hexagonal InAlO3 (space group P63/mmc), at p = 4.5 GPa by GW (G0W0@PBEsol) -> calculated minimum direct band gap 4.674 eV
monoclinic GeSiN2O (space group P21), (100) biaxial strain, ε = -0.75% by revPBE+D3(BJ)-ATM -> calculated minimum direct band gap 4.025 eV
monoclinic Li6F5Br (space group P2/m), at p = 4 GPa by PBE -> calculated minimum direct band gap 3.628 eV
orthorhombic Ga2S2Se (space group Imm2), (100) biaxial strain, ε = +1.2% by GW (G0W0@PBE) -> calculated minimum direct band gap 1.720 eV
trigonal TiSiC2 (space group P3m1), +1.5% [1-100] uniaxial strain by PBE -> calculated minimum direct band gap 1.275 eV
InGaN2 (space group R3m) by PBEsol -> calculated minimum direct band gap 0.184 eV [experimental value: In0.5Ga0.5N (alloy, wurtzite, P63mc): band gap = 1.75 eV (film, 295 K, optical absorption)]
hexagonal Al2SeS (space group P-6m2), (0001) biaxial strain, ε = +2.4% by HSE06@PBE -> calculated minimum direct band gap 2.708 eV
cubic KBiHfTiO6 (space group F-43m) by HSE03 -> calculated minimum direct band gap 2.307 eV
Al3GaP4 (space group P-43m), +1.6% biaxial strain in the (111) plane, other dimensions held by GW (G0W0@PBEsol) -> calculated minimum direct band gap 2.157 eV
rhombohedral C (carbon) (space group R-3) by HSE06@PBE -> calculated minimum direct band gap 5.997 eV [experimental value: C (diamond, Fd-3m): smallest direct gap = 7.4 eV (single crystal, 300 K, type IIa, optical)]
MgPbZr2S6 (space group Pmm2) by HSE06@PBE -> calculated minimum direct band gap 2.847 eV
monoclinic Mg4ZnCdO6 (space group Pm), (001) biaxial strain, ε = +1% by PBE -> calculated minimum direct band gap 2.463 eV
triclinic TiSn2HfO8 (space group P-1) by HSE06 -> calculated minimum direct band gap 3.757 eV
Ga2SeS, 2D sheet, ε_biax = +2% in plane by PBEsol -> calculated minimum direct band gap 1.961 eV
rhombohedral Al2O3 (alumina) (space group R3m), -1.2% [0001] uniaxial strain by HSE06@PBE -> calculated minimum direct band gap 6.022 eV [experimental value: unstrained Al2O3 (α, R-3c): band gap = 8.8 eV (300 K)]
orthorhombic SrPbAsI (space group Pmm2), at p = 1.5 GPa by PBEsol (remark: doubtful: the gap is so narrow that the bands may be crossed or inverted) -> calculated minimum direct band gap 1.052 eV